Computed values

Task: estimate the DFT (LDA) result for Nb2MoS5Se (Cm, #8) (remark: doubtful: it includes the strain energy of another functional's geometry).
Answer: formation energy -1.3 eV per atom

Task: estimate the DFT (r2SCAN) result for MgPb3SeTe3 (R3m, #160) (remark: without LO-TO splitting).
Answer: highest zone-center phonon frequency 281 cm⁻¹

Q: What does DFT-PBEsol give for La3FeBi (R3m, #160) (+2% isotropic strain within the (0001) plane)?
A: The volume is 29 Å³ per atom.

Q: What does DFT-PBEsol give for Yb3LuCo8 (P-4m2) (remark: doubtful)?
A: The mean distance to the nearest neighbour is 2.602 Å, the lattice constant a is 4.946 Å, the lattice constant c is 6.993 Å, the mean distance from Yb to its 16 nearest neighbours is 2.933 Å and the mean distance from Lu to its 16 nearest neighbours is 2.927 Å.

Task: estimate the DFT (LDA) result for 2H-germanium (uniaxial [1-100] strain of -1%).
Answer: energy relative to the unstrained cell 0.925 meV/atom and uniaxial stress, positive in tension -1.312 GPa

Q: What does r2SCAN+D3(BJ)-ATM give for scrutinyite-type tin dioxide (remark: without LO-TO splitting)?
A: The highest zone-center phonon frequency is 750 cm⁻¹.
In experiments on SnO2 (rutile, P42/mnm), the highest zone-centre phonon is 779.2 cm⁻¹ (powder, Raman).

Q: What does r2SCAN+rVV10 give for Y2ZrN2 (R-3m)?
A: The density of states within about 0.2 eV of the Fermi level is 0.434 states/eV per atom.

Task: estimate the hybrid DFT (HSE06) result for ScPOTeSe2 (P1, #1) (remark: without LO-TO splitting).
Answer: highest zone-center phonon frequency 960 cm⁻¹